DFT results

| compound | space group | system | functional | remark | result | observed |
|---|---|---|---|---|---|---|
| Zr3As4 | I-43d | - | GGA-PBEsol | - | average DOS within approximately ±0.4 eV of the Fermi level 0.263 states/eV per atom | - |
| As₄Ni₄Y₃ | Immm | - | HSEsol | - | average DOS within approximately ±0.4 eV of the Fermi level 0.328 states/eV per atom | - |
| CCdCr₂ | Cm | two-up, one-down spin sequence | rVV10 | - | average DOS within approximately ±0.4 eV of the Fermi level 0.893 states/eV per atom; spin polarization ratio near the Fermi energy 0.64 % | - |
| Au₂InS₂Se | Cc | same cell size and shape as Cu₂InSeS₂ | HSE | - | average DOS within approximately ±0.4 eV of the Fermi level 0.308 states/eV per atom | - |
| Mg3CdPbO6 | R3m | - | r²SCAN | - | average DOS within approximately ±0.4 eV of the Fermi level 0.377 states/eV per atom | - |
| As₂Bi₂Hf₃Ti | P3̄m1 | P3̄m1 ordered phase, 0% dissimilar pairs | HSE | - | average DOS within approximately ±0.4 eV of the Fermi level 0.272 states/eV per atom | - |
| NiSe₄W | P2/c | ε_[100] = +1.5%, uniaxial | GGA-PBEsol | - | average DOS within approximately ±0.4 eV of the Fermi level 0.625 states/eV per atom; E(ε) − E(0) 1.178 meV per atom; stress along the uniaxial loading direction (positive for tension) 1.359 GPa | - |
| NbTa2W8 | C2/m | - | HISS | - | average DOS within approximately ±0.4 eV of the Fermi level 0.342 states/eV per atom | - |
| Co₃Fe₂Ga | P3̄m1 | - | mBEEF | - | average DOS within approximately ±0.4 eV of the Fermi level 0.263 states/eV per atom; spin polarization ratio near the Fermi energy 23.18 %; max. atomic spin moment m_s 2.953 μ_B | - |
| MgCd2Y3Au2Ag | Ama2 | - | r²SCAN+rVV10 | - | average DOS within approximately ±0.4 eV of the Fermi level 0.633 states/eV per atom; energy relative to the Amm2 ordering with 67% unlike pairs 3.372 meV per atom | - |
| hexagonal Ge₃Mn₅ | P6₃/mcm | (0001)-plane biaxial strain: +2.4% | GGA-PBEsol | - | average DOS within approximately ±0.4 eV of the Fermi level 0.778 states/eV per atom; spin polarization ratio near the Fermi energy -5.30 %; max. atomic spin moment m_s 2.936 μ_B; E(ε) − E(0) 16.38 meV per atom; mean in-plane stress σ_∥ (positive = tensile) 8.321 GPa | unstrained Ge3Mn5 (hexagonal D8_8 Mn5Si3-type, P63/mcm): ordered moment = 2.6 μB (for Mn, magnetometry) |
| W2Ir6SiGe3 | I4mm | - | GGA-PBEsol | - | average DOS within approximately ±0.4 eV of the Fermi level 0.509 states/eV per atom | - |
| Co₆Fe₃Ni₂Pd₄ | P1 | - | GGA-PBEsol | - | average DOS within approximately ±0.4 eV of the Fermi level 1.200 states/eV per atom; spin polarization ratio near the Fermi energy -60.67 %; max. atomic spin moment m_s 2.629 μ_B; energy relative to the Cm ordering with 67% unlike pairs -0.436 meV per atom | - |
| ZrB12 | Fm-3m | - | LDA | - | average DOS within approximately ±0.4 eV of the Fermi level 0.102 states/eV per atom | - |
| PuGe | Pnma | - | GGA-PBEsol | doubtful | average DOS within approximately ±0.4 eV of the Fermi level 2.602 states/eV per atom | - |
| HfCr2N | Cmmm | - | LDA | - | average DOS within approximately ±0.4 eV of the Fermi level 0.966 states/eV per atom | - |
| Co₆NiTa₂V₂ | P3m1 | (0001)-plane biaxial strain: -1.5% | GGA-PBEsol | - | average DOS within approximately ±0.4 eV of the Fermi level 0.875 states/eV per atom; E(ε) − E(0) 8.235 meV per atom; mean in-plane stress σ_∥ (positive = tensile) -7.510 GPa | - |
| Al₄FeMn₄Ni₄Ru₃ | P4̄3m | - | GGA-PBEsol | - | average DOS within approximately ±0.4 eV of the Fermi level 0.711 states/eV per atom; spin polarization ratio near the Fermi energy 53.56 %; max. atomic spin moment m_s 2.963 μ_B | - |
| Y4IrTe3 | I4/mmm | - | GGA-PBEsol | - | average DOS within approximately ±0.4 eV of the Fermi level 0.739 states/eV per atom; relative energy vs. Cmmm ordering 167.7 meV per atom | - |
| InMn₂Pd₄Sn | R3̄m | ↑↓↑↓ spin stacking of (101̄0) planes | GGA-PBEsol | - | average DOS within approximately ±0.4 eV of the Fermi level 0.539 states/eV per atom; max. atomic spin moment m_s 3.870 μ_B; total energy relative to the ferromagnetically initialized calculation 54.88 meV per Mn atom | - |
| Co₈MoNb₂Ta | P3m1 | - | GGA-PBEsol | - | average DOS within approximately ±0.4 eV of the Fermi level 1.490 states/eV per atom; spin polarization ratio near the Fermi energy -4.59 %; max. atomic spin moment m_s 0.445 μ_B | - |
| Ni2Mo3O8 | P63mc | - | GGA-PBEsol | doubtful: this method may have relaxed the cell to another structure than the given one | average DOS within approximately ±0.4 eV of the Fermi level 0.412 states/eV per atom; spin polarization ratio near the Fermi energy -36.16 %; max. atomic spin moment m_s 1.457 μ_B | ordered moment = 1.1 μB (hexagonal, polar honeycomb M2Mo3O8 type, single crystal, for Ni, 2 K, single-crystal neutron diffraction) |
| SrCaSe4 | Cmmm | - | BEEF-vdW | - | average DOS within approximately ±0.4 eV of the Fermi level 0.353 states/eV per atom | - |
| HfNb₂O₈W | Cmmm | - | GGA-PBEsol | - | average DOS within approximately ±0.4 eV of the Fermi level 0.463 states/eV per atom; arithmetic mean of the Voigt and Reuss shear moduli 93.96 GPa; Hill Young's modulus E_H 250.7 GPa; Poisson's ratio (Hill) 0.334; isotropic aggregate V_P 6.876 km s⁻¹; S-wave velocity of the polycrystalline material 3.433 km s⁻¹ | - |
| CaPtSn | P2₁3 | same cell size and shape as SrPtSn | LDA | - | average DOS within approximately ±0.4 eV of the Fermi level 0.495 states/eV per atom | - |
| SrCaMg2Cu4 | P4/mmm | -2% uniaxial strain along [100] | r²SCAN | - | average DOS within approximately ±0.4 eV of the Fermi level 0.415 states/eV per atom; E(ε) − E(0) 0.778 meV per atom; stress along the uniaxial loading direction (positive for tension) -0.376 GPa | - |
| Cs2RbHg12As9 | Cmmm | - | r²SCAN | - | average DOS within approximately ±0.4 eV of the Fermi level 0.334 states/eV per atom | - |
| Fe₃Sn₄ | C2/m | P = 1.5 GPa | GGA-PBEsol | - | average DOS within approximately ±0.4 eV of the Fermi level 0.701 states/eV per atom; max. atomic spin moment m_s 2.063 μ_B | - |
| LuSe₅ | Cmcm | (010)-plane biaxial strain: +3%, cell clamped out of plane | TM | - | average DOS within approximately ±0.4 eV of the Fermi level 0.586 states/eV per atom | - |
| ordered WGe₀.₇₅Si₁.₂₅ | Cm | (010)-plane biaxial strain: +3.6%, cell clamped out of plane | AM05 | - | average DOS within approximately ±0.4 eV of the Fermi level 0.228 states/eV per atom; E(ε) − E(0) 58.98 meV per atom; mean in-plane stress σ_∥ (positive = tensile) 16.78 GPa | - |
| ordered BaSn₀.₇₅Ge₂.₂₅ | Cm | ε_[001] = -0.8%, uniaxial | HSE03 | - | average DOS within approximately ±0.4 eV of the Fermi level 0.366 states/eV per atom | - |
| Co₈Mn₄Pb₃Sn | Pm3̄m | ε_[001] = +1.6%, uniaxial | r²SCAN | - | average DOS within approximately ±0.4 eV of the Fermi level 0.601 states/eV per atom; spin polarization ratio near the Fermi energy -11.18 %; max. atomic spin moment m_s 3.590 μ_B | - |